Relaxed structures from a DFT study of Li on Ge's site in GeO2 (P42/mnm)

They can include metastable forms and reference structures, such as a clean host or a free molecule. Learned potentials proposed many of the starting structures, and made any amorphous part.

A periodic cell (Ge77LiO156, charge -1, atomic moments summing to 1.7 μB), relaxed in r2SCAN:
234
Lattice="0 13.235 2.8701 -13.235 0 2.8701 8.8233 4.4117 11.4803" pbc="T T T"
O -5.279 0.859 1.434
Ge -2.188 2.188 1.442
O -0.858 5.279 1.434
O -0.892 0.892 1.485
Li -13.233 0.005 2.872
O -11.856 1.38 2.87
O -7.474 1.35 2.873
O -3.095 1.365 2.885
O 1.351 1.352 2.863
O -10.137 3.098 2.87
O -5.757 3.064 2.873
O -1.365 3.094 2.885
Ge -8.816 4.419 2.87
Ge -4.407 4.408 2.874
Ge -0.003 4.416 2.871
O -7.473 5.762 2.87
O -3.064 5.758 2.873
O 1.349 5.759 2.871
O -5.762 7.473 2.871
O -1.35 7.475 2.873
Ge -4.419 8.816 2.87
Ge 0.002 8.828 2.87
O -3.097 10.138 2.87
O -1.378 11.856 2.871
O -9.665 0.859 4.31
Ge -11.036 2.199 4.279
Ge -6.618 2.208 4.309
Ge -2.198 2.198 4.307
Ge 2.206 2.206 4.294
O -12.376 3.57 4.309
O -7.952 3.564 4.31
O -3.554 3.554 4.315
O 0.858 3.555 4.305
O -9.672 5.284 4.308
O -5.271 5.271 4.309
O -0.855 5.278 4.31
Ge -11.028 6.617 4.304
Ge -6.62 6.62 4.308
Ge -2.207 6.619 4.309
Ge 2.205 6.618 4.304
O -7.968 7.968 4.304
O -3.563 7.952 4.31
O 0.857 7.956 4.305
O -9.686 9.685 4.301
O -5.284 9.672 4.308
O -0.859 9.665 4.31
Ge -6.618 11.028 4.304
Ge -2.199 11.036 4.28
O -3.57 12.376 4.31
O 0.892 12.344 4.356
O -10.171 3.064 5.73
O -5.757 3.063 5.746
O -1.348 3.067 5.743
O 3.065 3.064 5.735
Ge -8.827 4.409 5.739
Ge -4.412 4.413 5.747
Ge 0 4.412 5.74
O -7.477 5.759 5.742
O -3.063 5.758 5.746
O 1.347 5.758 5.74
O -10.171 7.478 5.741
O -5.76 7.477 5.742
O -1.349 7.474 5.746
O 3.062 7.474 5.741
Ge -8.832 8.831 5.74
Ge -4.409 8.827 5.739
Ge 0.002 8.82 5.741
O -11.876 10.156 5.74
O -7.478 10.171 5.741
O -3.065 10.171 5.731
O -10.156 11.877 5.74
O -5.759 11.886 5.741
O -1.352 11.884 5.734
Ge -8.828 13.233 5.74
Ge -4.416 13.238 5.741
Ge 0.002 13.233 5.686
O 1.366 10.14 5.755
Ge -6.617 2.207 7.182
Ge -2.206 2.206 7.175
O -7.965 3.553 7.176
O -3.553 3.554 7.181
O 0.859 3.554 7.173
O 5.267 3.553 7.175
O -9.683 5.27 7.174
O -5.271 5.272 7.181
O -0.858 5.271 7.176
O 3.544 5.265 7.17
Ge -6.62 6.62 7.175
Ge -2.207 6.617 7.182
Ge 2.204 6.616 7.175
O -7.969 7.968 7.175
O -3.553 7.965 7.176
O 0.853 7.956 7.18
O -9.686 9.687 7.177
O -5.27 9.683 7.175
O -0.859 9.679 7.176
O 3.554 9.681 7.183
Ge -6.618 11.03 7.175
Ge -2.206 11.029 7.164
Ge 2.199 11.035 7.177
Ge -11.05 11.05 7.181
O -7.956 12.378 7.175
O -3.556 12.377 7.175
O 0.857 12.378 7.173
O -5.278 14.09 7.181
O -0.855 14.091 7.172
O -5.762 3.063 8.616
O -1.345 3.064 8.607
O 3.062 3.063 8.605
Ge -8.823 4.411 8.609
Ge -4.412 4.412 8.625
Ge 0 4.411 8.61
Ge 4.408 4.414 8.609
O -7.479 5.76 8.607
O -3.062 5.761 8.616
O 1.346 5.759 8.61
O 5.728 5.777 8.595
O -5.76 7.479 8.607
O -1.347 7.477 8.615
O 3.063 7.474 8.61
Ge -8.829 8.829 8.61
Ge -4.411 8.824 8.609
Ge 0 8.823 8.612
Ge 4.417 8.818 8.61
O -7.474 10.173 8.611
O -3.065 10.17 8.606
O 1.349 10.168 8.614
O -10.14 11.87 8.625
O -5.758 11.888 8.61
O -1.35 11.885 8.605
O 3.068 11.887 8.614
Ge -8.82 13.233 8.611
Ge -4.412 13.236 8.611
Ge 0 13.235 8.596
Ge 4.412 13.236 8.612
O -7.473 14.584 8.616
O -3.067 14.583 8.614
O 1.35 14.584 8.604
O -3.557 3.556 10.049
O 0.866 3.557 10.04
O -5.268 5.269 10.048
O -0.856 5.27 10.045
O 3.544 5.269 10.045
Ge -6.611 6.612 10.043
Ge 2.206 6.617 10.046
Ge 6.638 6.597 10.04
O -7.966 7.966 10.038
O -3.553 7.968 10.045
O 0.859 7.964 10.046
O 5.275 7.96 10.043
O -5.265 9.691 10.04
O -0.859 9.682 10.045
O 3.557 9.678 10.046
Ge -6.616 11.031 10.045
Ge -2.205 11.03 10.039
Ge 2.208 11.027 10.045
O -3.554 12.376 10.044
O 0.86 12.375 10.04
O 5.271 12.377 10.046
O -9.679 14.094 10.046
O -5.271 14.093 10.047
O -0.858 14.093 10.04
O 3.554 14.094 10.045
Ge 2.205 15.44 10.039
Ge -2.205 6.618 10.056
O -7.956 12.382 10.05
Ge -4.414 4.414 11.535
Ge 0.004 4.409 11.48
Ge 4.416 4.414 11.48
O -3.06 5.763 11.487
O 1.348 5.761 11.48
O 5.744 5.77 11.481
O -5.778 7.507 11.466
O -1.347 7.476 11.49
O 3.066 7.476 11.48
O 7.464 7.49 11.481
Ge -4.414 8.827 11.479
Ge -0.003 8.82 11.481
Ge 4.42 8.815 11.481
O -7.474 10.172 11.48
O -3.063 10.173 11.475
O 1.348 10.17 11.479
O 5.76 10.169 11.48
O -5.759 11.889 11.48
O -1.349 11.889 11.475
O 3.066 11.888 11.479
Ge -4.412 13.235 11.48
Ge 0 13.234 11.473
Ge 4.416 13.239 11.482
O -7.477 14.583 11.486
O -3.064 14.58 11.477
O 1.346 14.584 11.474
O 5.759 14.583 11.491
O -5.304 5.303 12.866
O -0.842 5.271 12.911
Ge -2.212 6.611 12.941
Ge 2.206 6.619 12.916
O -3.553 7.982 12.91
O 0.872 7.975 12.912
O 5.274 7.962 12.92
O -5.269 9.691 12.915
O -0.848 9.695 12.911
O 3.557 9.679 12.916
Ge -6.617 11.029 12.917
Ge -2.205 11.028 12.912
Ge 2.209 11.027 12.912
Ge 6.617 11.03 12.917
O -3.557 12.369 12.91
O 0.859 12.376 12.912
O 5.26 12.363 12.913
O -5.27 14.091 12.916
O -0.858 14.093 12.906
O 3.54 14.083 12.911
O 7.965 14.077 12.911
Ge -6.618 15.441 12.927
Ge -2.213 15.449 12.913
Ge 2.206 15.439 12.912
Ge 6.624 15.448 12.942
O 5.253 16.788 12.911
O -3.062 10.172 14.348
O -5.761 11.888 14.35
O -1.348 11.889 14.347
Ge -0.005 13.239 14.347
O -3.046 14.553 14.336
O 1.346 14.583 14.347
O -1.317 16.282 14.336
O 3.062 16.297 14.348
Ge -4.414 8.819 14.35
Ge -4.409 13.231 14.35
O -5.763 16.295 14.358
O -3.52 16.755 15.736
O -3.553 12.368 15.786
Ge -2.224 15.459 15.779
O 0.867 16.788 15.786

A periodic cell (Ge77LiO156, charge -2, atomic moments summing to 0.8 μB), relaxed in r2SCAN:
234
Lattice="0 13.235 2.8701 -13.235 0 2.8701 8.8233 4.4117 11.4803" pbc="T T T"
Li -0.003 0 0.001
O -5.283 0.857 1.434
Ge -2.168 2.169 1.442
O -0.856 5.283 1.434
O -0.889 0.89 1.489
O -7.478 1.35 2.872
O -11.852 1.384 2.87
O -3.102 1.369 2.888
O 1.358 1.358 2.867
O -10.136 3.099 2.87
O -5.757 3.063 2.874
O -1.369 3.102 2.888
Ge -8.818 4.417 2.87
Ge -4.403 4.403 2.87
Ge -0.006 4.414 2.87
O -7.473 5.762 2.87
O -3.063 5.758 2.874
O 1.35 5.757 2.872
O -5.761 7.474 2.87
O -1.35 7.478 2.872
Ge -4.416 8.819 2.87
Ge 0.007 8.833 2.87
O -3.099 10.136 2.87
O -1.383 11.852 2.871
O -9.664 0.861 4.31
Ge -11.04 2.196 4.279
Ge -6.621 2.207 4.308
Ge -2.199 2.198 4.302
Ge 2.205 2.206 4.29
O -12.376 3.571 4.309
O -7.949 3.565 4.311
O -3.556 3.556 4.319
O 0.859 3.559 4.306
O -9.67 5.287 4.308
O -5.271 5.271 4.306
O -0.853 5.282 4.311
Ge -11.03 6.617 4.303
Ge -6.621 6.621 4.308
Ge -2.206 6.621 4.308
Ge 2.204 6.619 4.304
O -3.565 7.949 4.311
O -7.969 7.968 4.307
O 0.855 7.952 4.306
O -9.689 9.69 4.301
O -5.287 9.671 4.308
O -0.86 9.664 4.31
Ge -6.617 11.03 4.303
Ge -2.196 11.04 4.28
O -3.571 12.376 4.31
O 0.889 12.346 4.359
O -10.167 3.069 5.729
O -5.758 3.063 5.746
O -1.35 3.067 5.743
O 3.064 3.064 5.733
Ge -8.828 4.41 5.737
Ge -4.414 4.414 5.748
Ge -0.002 4.412 5.739
O -7.476 5.76 5.744
O -3.063 5.758 5.746
O 1.347 5.757 5.741
O -10.173 7.478 5.74
O -5.76 7.476 5.744
O -1.35 7.475 5.747
O 3.061 7.474 5.741
Ge -8.84 8.841 5.74
Ge -4.41 8.828 5.737
Ge 0.004 8.823 5.74
O -11.872 10.15 5.741
O -7.478 10.173 5.74
O -3.069 10.167 5.729
O -10.15 11.872 5.74
O -5.757 11.885 5.742
O -1.358 11.877 5.738
Ge -8.833 13.228 5.74
Ge -4.414 13.242 5.74
Ge 0 13.235 5.664
O 1.368 10.133 5.758
Ge -6.618 2.207 7.181
Ge -2.206 2.206 7.175
O -7.966 3.555 7.176
O -3.556 3.556 7.186
O 0.859 3.554 7.173
O 5.264 3.551 7.174
O -9.682 5.271 7.175
O -5.27 5.27 7.185
O -0.857 5.271 7.177
O 3.541 5.263 7.171
Ge -6.622 6.621 7.177
Ge -2.207 6.618 7.181
Ge 2.205 6.617 7.175
O -7.97 7.97 7.173
O -3.555 7.966 7.177
O 0.851 7.953 7.18
O -9.69 9.691 7.178
O -5.271 9.683 7.175
O -0.86 9.676 7.177
O 3.555 9.68 7.189
Ge -6.619 11.031 7.174
Ge -2.206 11.03 7.16
Ge 2.199 11.036 7.172
Ge -11.067 11.067 7.182
O -7.952 12.38 7.176
O -3.559 12.376 7.176
O 0.858 12.377 7.168
O -5.282 14.089 7.181
O -0.857 14.093 7.168
O -5.763 3.061 8.615
O -1.345 3.062 8.608
O 3.063 3.062 8.604
Ge -8.824 4.413 8.61
Ge -4.412 4.413 8.637
Ge 0.001 4.41 8.611
Ge 4.411 4.416 8.61
O -7.48 5.761 8.609
O -3.06 5.764 8.615
O 1.345 5.758 8.609
O 5.721 5.78 8.593
O -5.762 7.48 8.608
O -1.348 7.476 8.618
O 3.063 7.473 8.61
Ge -8.835 8.835 8.608
Ge -4.413 8.825 8.61
Ge 0.001 8.823 8.611
Ge 4.423 8.812 8.613
O -7.474 10.174 8.611
O -3.064 10.172 8.603
O 1.35 10.167 8.613
O -10.133 11.867 8.628
O -5.757 11.889 8.612
O -1.352 11.884 8.606
O 3.068 11.886 8.612
Ge -8.823 13.231 8.611
Ge -4.412 13.237 8.61
Ge 0.001 13.234 8.584
Ge 4.412 13.234 8.611
O -7.475 14.585 8.617
O -3.067 14.585 8.613
O 1.352 14.586 8.606
O 0.87 3.558 10.04
O -0.852 5.271 10.044
O 3.541 5.267 10.045
Ge -6.611 6.611 10.049
Ge 2.208 6.616 10.047
Ge 6.655 6.58 10.039
O -7.967 7.967 10.032
O -3.551 7.971 10.043
O 0.859 7.965 10.046
O 5.279 7.956 10.043
O -5.263 9.694 10.041
O -0.857 9.681 10.044
O 3.559 9.677 10.048
Ge -6.617 11.03 10.046
Ge -2.205 11.029 10.04
Ge 2.21 11.026 10.044
O -7.953 12.384 10.05
O -3.555 12.376 10.043
O 0.858 12.377 10.036
O 5.271 12.376 10.046
O -9.675 14.096 10.047
O -5.27 14.093 10.048
O -0.856 14.091 10.035
O 3.555 14.093 10.044
Ge 2.206 15.44 10.04
O -3.554 3.554 10.053
O -5.269 5.271 10.053
Ge -2.206 6.617 10.061
Ge 0.002 4.405 11.481
Ge 4.422 4.419 11.48
O -3.054 5.77 11.483
O 1.345 5.762 11.479
O 5.739 5.775 11.481
O -5.78 7.514 11.463
O -1.343 7.48 11.491
O 3.066 7.474 11.48
O 7.46 7.497 11.48
Ge -4.416 8.824 11.48
Ge -0.001 8.82 11.484
Ge 4.429 8.806 11.481
O -7.473 10.173 11.48
O -3.062 10.172 11.474
O 1.349 10.171 11.477
O 5.762 10.169 11.48
O -5.759 11.89 11.48
O -1.349 11.889 11.475
O 3.065 11.887 11.477
Ge -4.41 13.235 11.482
Ge 0.002 13.233 11.473
Ge 4.417 13.238 11.483
O -7.475 14.583 11.488
O -3.062 14.58 11.478
O 1.346 14.584 11.475
O 5.756 14.578 11.492
Ge -4.412 4.412 11.557
O -5.301 5.301 12.862
O -0.841 5.271 12.911
Ge -2.215 6.608 12.941
Ge 2.205 6.617 12.918
O -3.551 7.983 12.911
O 0.876 7.977 12.913
O 5.278 7.957 12.92
O -5.266 9.695 12.915
O -0.846 9.698 12.91
O 3.557 9.679 12.914
Ge -6.616 11.028 12.917
Ge -2.206 11.026 12.913
Ge 2.21 11.026 12.913
Ge 6.618 11.03 12.918
O -3.559 12.365 12.91
O 0.859 12.376 12.915
O 5.259 12.36 12.913
O -5.271 14.088 12.915
O -0.856 14.091 12.902
O 3.538 14.082 12.91
O 7.964 14.076 12.911
Ge -6.617 15.442 12.931
Ge -2.213 15.449 12.919
Ge 2.209 15.44 12.913
Ge 6.628 15.451 12.942
O 5.252 16.787 12.911
O -3.062 10.169 14.348
O -5.762 11.89 14.349
O -1.349 11.89 14.346
O -3.043 14.545 14.333
O 1.346 14.584 14.347
O -1.31 16.278 14.333
O 3.066 16.297 14.349
Ge -4.419 8.814 14.35
Ge -4.405 13.233 14.351
Ge -0.009 13.244 14.351
O -5.77 16.289 14.354
O -3.522 16.757 15.731
O -3.555 12.364 15.786
Ge -2.243 15.478 15.779
O 0.871 16.79 15.787

A periodic cell (Ge77LiO156, atomic moments summing to 2.6 μB), relaxed in r2SCAN:
234
Lattice="0 13.235 2.8701 -13.235 0 2.8701 8.8233 4.4117 11.4803" pbc="T T T"
Li 0 0.004 0
O -5.275 0.861 1.433
Ge -2.21 2.21 1.441
O -0.861 5.275 1.433
O -0.891 0.891 1.491
O 1.344 1.344 2.855
O -11.856 1.38 2.87
O -7.472 1.351 2.871
O -3.086 1.359 2.879
O -10.135 3.099 2.87
O -5.756 3.065 2.872
O -1.359 3.085 2.879
Ge -8.812 4.423 2.87
Ge -4.412 4.413 2.874
Ge 0.001 4.42 2.87
O -7.472 5.763 2.87
O -3.064 5.756 2.872
O 1.35 5.761 2.87
O -5.763 7.472 2.87
O -1.35 7.473 2.872
Ge -4.423 8.812 2.87
Ge -0.002 8.823 2.87
O -3.1 10.136 2.87
O -1.379 11.855 2.87
O -9.667 0.859 4.309
Ge -11.029 2.205 4.277
Ge -6.616 2.209 4.308
Ge -2.202 2.202 4.309
Ge 2.207 2.207 4.295
O -12.376 3.567 4.308
O -7.951 3.563 4.31
O -3.553 3.553 4.309
O 0.858 3.551 4.302
O -9.672 5.283 4.309
O -5.27 5.271 4.309
O -0.856 5.274 4.308
Ge -11.025 6.618 4.305
Ge -6.618 6.618 4.309
Ge -2.209 6.617 4.308
Ge 2.208 6.617 4.304
O -7.965 7.965 4.304
O -3.563 7.952 4.31
O 0.86 7.96 4.304
O -9.68 9.679 4.305
O -5.283 9.671 4.309
O -0.859 9.668 4.308
Ge -6.618 11.025 4.305
Ge -2.206 11.029 4.278
O -3.566 12.377 4.308
O 0.892 12.346 4.36
O -10.172 3.062 5.73
O -5.755 3.063 5.745
O -1.348 3.066 5.742
O 3.065 3.063 5.736
Ge -8.825 4.409 5.739
Ge -4.411 4.412 5.744
Ge 0 4.411 5.74
O -7.476 5.759 5.743
O -3.062 5.756 5.745
O 1.347 5.758 5.739
O -10.169 7.478 5.742
O -5.76 7.476 5.743
O -1.349 7.472 5.743
O 3.064 7.475 5.741
Ge -8.822 8.822 5.741
Ge -4.41 8.824 5.739
Ge -0.002 8.816 5.74
O 1.359 10.149 5.749
O -11.884 10.168 5.74
O -7.478 10.169 5.742
O -3.062 10.173 5.731
O -10.167 11.884 5.74
O -5.761 11.884 5.74
O -1.344 11.891 5.726
Ge -8.822 13.238 5.74
Ge -4.42 13.234 5.74
Ge 0.004 13.232 5.719
Ge -6.616 2.207 7.18
Ge -2.206 2.206 7.175
O -7.965 3.552 7.176
O -3.552 3.553 7.178
O 0.858 3.554 7.173
O 5.272 3.554 7.178
O -9.682 5.268 7.175
O -5.269 5.27 7.178
O -0.858 5.27 7.177
O 3.547 5.265 7.172
Ge -6.617 6.616 7.175
Ge -2.206 6.616 7.179
Ge 2.204 6.616 7.175
O -7.965 7.965 7.177
O -3.552 7.965 7.176
O 0.854 7.959 7.177
O -9.681 9.681 7.176
O -5.269 9.682 7.175
O -0.858 9.684 7.172
O 3.553 9.682 7.176
Ge -11.028 11.03 7.181
Ge -6.617 11.027 7.175
Ge -2.208 11.028 7.166
Ge 2.202 11.033 7.179
O -7.959 12.375 7.175
O -3.551 12.378 7.172
O 0.858 12.377 7.179
O -5.274 14.091 7.178
O -0.857 14.092 7.176
O -5.76 3.062 8.617
O -1.346 3.064 8.609
O 3.06 3.063 8.607
Ge -8.822 4.41 8.609
Ge -4.41 4.411 8.616
Ge -0.001 4.411 8.61
Ge 4.403 4.41 8.61
O -7.478 5.759 8.609
O -3.062 5.761 8.617
O 1.346 5.759 8.611
O 5.736 5.772 8.6
O -5.759 7.478 8.609
O -1.348 7.477 8.614
O 3.063 7.476 8.609
Ge -8.823 8.823 8.612
Ge -4.41 8.823 8.61
Ge -0.001 8.824 8.611
Ge 4.411 8.824 8.609
O -7.474 10.171 8.612
O -3.064 10.17 8.607
O 1.348 10.169 8.611
O -10.148 11.876 8.62
O -5.757 11.887 8.61
O -1.35 11.886 8.604
O 3.066 11.887 8.611
Ge -8.815 13.237 8.611
Ge -4.411 13.236 8.61
Ge -0.002 13.236 8.605
Ge 4.411 13.236 8.611
O -7.472 14.584 8.614
O -3.066 14.583 8.612
O 1.349 14.584 8.603
O -3.555 3.555 10.045
O 0.863 3.556 10.043
O -5.27 5.27 10.041
O -0.86 5.269 10.048
O 3.548 5.272 10.046
Ge -6.614 6.614 10.041
Ge 2.205 6.62 10.046
Ge 6.617 6.617 10.04
O -7.964 7.965 10.044
O -3.554 7.963 10.048
O 0.857 7.965 10.045
O 5.27 7.965 10.044
O -5.266 9.687 10.043
O -0.86 9.682 10.044
O 3.553 9.682 10.043
Ge -6.616 11.031 10.045
Ge -2.206 11.031 10.041
Ge 2.205 11.03 10.045
O -7.958 12.381 10.048
O -3.554 12.377 10.044
O 0.858 12.377 10.042
O 5.271 12.378 10.046
O -9.683 14.093 10.042
O -5.27 14.093 10.047
O -0.859 14.094 10.042
O 3.553 14.095 10.044
Ge 2.204 15.44 10.041
Ge -2.204 6.619 10.054
Ge -4.416 4.415 11.502
Ge 0.008 4.413 11.481
Ge 4.411 4.409 11.48
O -3.067 5.755 11.495
O 1.349 5.762 11.48
O 5.755 5.763 11.481
O -5.771 7.498 11.471
O -1.349 7.474 11.489
O 3.067 7.478 11.478
O 7.472 7.479 11.481
Ge -4.41 8.831 11.481
Ge -0.002 8.822 11.481
Ge 4.41 8.825 11.48
O -7.476 10.172 11.479
O -3.063 10.174 11.477
O 1.348 10.171 11.477
O 5.758 10.168 11.479
O -5.759 11.889 11.481
O -1.349 11.891 11.476
O 3.064 11.887 11.477
Ge -4.412 13.235 11.481
Ge -0.001 13.235 11.476
Ge 4.413 13.238 11.481
O -7.477 14.583 11.484
O -3.064 14.581 11.479
O 1.343 14.584 11.476
O 5.761 14.585 11.49
O -5.304 5.302 12.86
O -0.845 5.27 12.912
Ge -2.206 6.617 12.942
Ge 2.207 6.622 12.915
O -3.553 7.979 12.912
O 0.872 7.975 12.911
O 5.268 7.967 12.916
O -5.272 9.687 12.916
O -0.849 9.695 12.91
O 3.554 9.682 12.916
Ge -6.62 11.03 12.916
Ge -2.203 11.03 12.913
Ge 2.206 11.029 12.911
Ge 6.614 11.029 12.915
O -3.556 12.372 12.913
O 0.859 12.376 12.912
O 5.26 12.364 12.912
O -5.269 14.095 12.919
O -0.859 14.094 12.912
O 3.54 14.084 12.911
O 7.964 14.08 12.912
Ge -6.619 15.439 12.925
Ge -2.21 15.445 12.912
Ge 2.204 15.438 12.912
Ge 6.617 15.441 12.943
O 5.255 16.788 12.911
O -3.061 10.174 14.349
O -5.762 11.886 14.35
O -1.347 11.89 14.348
Ge 0.001 13.234 14.347
O -3.053 14.562 14.342
O 1.344 14.582 14.349
O -1.326 16.288 14.342
O 3.06 16.296 14.349
Ge -4.41 8.823 14.35
Ge -4.413 13.227 14.351
O -5.755 16.302 14.365
O -3.521 16.756 15.73
O -3.551 12.371 15.787
Ge -2.202 15.437 15.78
O 0.864 16.786 15.787

A periodic cell (Ge31LiO64, net moment 1 μB), relaxed in HSE06 with forces of up to 0.10 eV/Å left:
96
Lattice="0 8.8233 -5.7402 8.8233 0 -5.7402 -8.8233 0 -5.7402" pbc="T T T"
O 0.895 7.928 -15.719
O -1.333 7.463 -14.365
O 0.853 3.569 -12.923
O -0.856 5.267 -12.919
Ge -2.203 6.612 -12.927
Ge 2.191 6.633 -12.922
O -3.552 7.962 -12.914
O 0.837 7.987 -12.933
O 5.255 7.971 -12.923
O -1.357 3.06 -11.495
O 3.091 3.101 -11.476
Ge -4.386 4.386 -11.464
Ge -0.002 4.408 -11.483
Ge 4.398 4.426 -11.484
O 5.723 5.733 -11.476
O -3.06 5.753 -11.481
O 1.348 5.769 -11.487
O -5.768 7.463 -11.481
O -1.353 7.468 -11.484
O 3.055 7.476 -11.487
Ge 0.002 8.822 -11.508
Li -0.06 0.06 -11.439
Ge 2.187 2.2 -10.079
Ge 2.207 6.617 -10.052
Ge 6.624 6.637 -10.079
O 0.857 7.966 -10.075
O -0.891 0.892 -9.962
Ge -2.157 2.158 -10.029
O -3.545 3.545 -10.037
O 0.844 3.571 -10.042
O 5.265 3.56 -10.038
O -5.244 5.245 -10.042
O -0.851 5.28 -10.044
O 3.546 5.278 -10.039
Ge -6.555 6.556 -10.042
Ge -2.201 6.614 -10.045
O -3.546 7.963 -10.044
O 5.253 7.98 -10.043
Ge -4.402 0.012 -8.607
Ge -0.079 0.08 -8.614
O 1.361 1.334 -8.624
O -3.094 1.374 -8.587
O 5.762 1.356 -8.609
O -5.774 3.041 -8.601
O -1.374 3.095 -8.587
O 3.055 3.059 -8.624
O 7.468 3.061 -8.609
Ge -4.394 4.394 -8.598
Ge -0.012 4.403 -8.607
Ge 4.408 4.416 -8.634
O -7.468 5.758 -8.62
O -3.041 5.774 -8.601
O 1.353 5.762 -8.606
O 5.765 5.769 -8.624
O -5.758 7.468 -8.62
O -1.326 7.496 -8.583
O 3.061 7.471 -8.606
O -5.263 0.841 -7.174
O 3.557 0.857 -7.179
Ge -2.224 2.224 -7.169
Ge 2.211 2.204 -7.186
Ge 6.555 2.269 -7.174
O -3.562 3.562 -7.172
O 0.862 3.553 -7.174
O 5.253 3.571 -7.186
O 3.578 5.246 -7.171
O -5.273 5.273 -7.195
O -0.84 5.263 -7.174
Ge 2.274 6.549 -7.182
O 0.888 7.936 -7.245
O -0.876 0.877 -7.149
Ge -6.614 2.206 -7.136
Ge -2.206 6.614 -7.137
O -7.426 1.383 -5.753
O 5.764 1.357 -5.754
O -1.382 7.426 -5.754
Ge -4.404 0.005 -5.74
Ge 4.416 0.003 -5.743
O -3.07 1.361 -5.734
O 1.356 1.354 -5.744
O -1.361 3.07 -5.734
O 3.07 3.06 -5.741
Ge -0.005 4.405 -5.74
O 1.361 5.768 -5.741
O -5.256 0.844 -4.304
O -0.858 0.858 -4.337
O 3.544 0.851 -4.304
Ge -2.215 2.216 -4.308
Ge 2.209 2.201 -4.304
O 0.86 3.546 -4.304
O -0.844 5.256 -4.305
Ge -4.411 0 -2.872
Ge -0.003 0.003 -2.947
Ge 0.001 4.412 -2.872
O 1.327 1.326 -2.843
O -0.895 0.896 -1.52

A periodic cell (Ge31LiO64, charge -1, net moment 2 μB), relaxed in HSE06 with forces of up to 0.20 eV/Å left:
96
Lattice="0 8.8233 -5.7402 8.8233 0 -5.7402 -8.8233 0 -5.7402" pbc="T T T"
O 0.888 7.936 -15.704
O -1.361 7.488 -14.361
Ge 0.076 8.748 -14.352
O 0.839 3.566 -12.917
O -0.857 5.275 -12.914
Ge -2.206 6.618 -12.924
Ge 2.218 6.605 -12.905
O 0.875 7.949 -12.883
O -3.556 7.964 -12.919
O 5.258 7.985 -12.917
O -1.357 3.062 -11.467
Ge -0.004 4.407 -11.478
O -3.064 5.761 -11.482
O 1.352 5.761 -11.468
O -5.763 7.467 -11.497
O -1.357 7.469 -11.482
O 3.063 7.472 -11.468
Ge -4.418 8.821 -11.485
Ge 2.204 2.191 -10.079
O 5.27 3.554 -10.052
O -5.276 5.277 -10.052
Ge 6.633 6.62 -10.08
O -0.899 0.898 -9.959
Ge -2.267 2.268 -10.049
O -3.577 3.578 -10.037
O 0.851 3.571 -10.04
O -0.861 5.268 -10.045
O 3.555 5.269 -10.027
Ge -2.207 6.618 -10.04
Ge 2.193 6.631 -10.04
Ge -6.668 6.669 -10.031
O -3.549 7.968 -10.05
O 0.833 7.99 -10.04
O 5.253 7.973 -10.04
O -3.066 1.357 -8.618
O 1.336 1.361 -8.62
O 5.731 1.372 -8.635
O 3.062 3.05 -8.623
O -5.775 3.063 -8.6
O -1.357 3.067 -8.618
O 7.452 3.093 -8.635
Ge -4.436 4.436 -8.602
Ge -0.001 4.413 -8.612
Ge 4.435 4.389 -8.622
O -7.454 5.733 -8.588
O -3.063 5.776 -8.6
O 1.356 5.758 -8.605
O 5.774 5.762 -8.623
O -5.732 7.454 -8.588
O -1.337 7.464 -8.604
O 3.065 7.468 -8.605
O 0.898 7.927 -7.265
O -0.835 0.835 -7.183
O -5.254 0.852 -7.183
O 3.548 0.857 -7.174
Ge -2.194 2.195 -7.183
Ge 2.206 2.207 -7.184
Ge 6.667 2.156 -7.192
O 5.275 3.549 -7.172
O -3.556 3.556 -7.197
O 0.86 3.557 -7.179
O 3.576 5.247 -7.186
O -5.271 5.272 -7.171
O -0.852 5.255 -7.183
Ge 2.266 6.557 -7.175
Ge -6.634 2.206 -7.144
Ge -2.205 6.635 -7.144
O -3.064 1.353 -5.755
O -1.353 3.065 -5.755
O 1.356 5.764 -5.756
Ge -0.001 0.001 -5.742
Ge 4.416 0.004 -5.738
O -7.424 1.401 -5.741
O 1.355 1.357 -5.741
O 5.762 1.358 -5.727
O -5.725 3.1 -5.742
O 3.063 3.064 -5.742
Ge -4.412 4.413 -5.742
Ge 0.003 4.418 -5.745
Ge 4.411 4.413 -5.741
O -3.099 5.726 -5.742
O -1.4 7.424 -5.742
O -5.259 0.841 -4.307
O -0.876 0.876 -4.341
O 3.555 0.861 -4.304
Ge -2.22 2.22 -4.319
Ge 2.205 2.207 -4.299
O 0.856 3.55 -4.31
O -0.84 5.259 -4.307
Ge -4.412 0.001 -2.872
Ge 4.411 0.001 -2.871
Ge -0.077 0.077 -2.871
O 1.36 1.337 -2.863
Ge -0.001 4.413 -2.872
O -0.889 0.889 -1.52
Li 0 0.002 -0.002
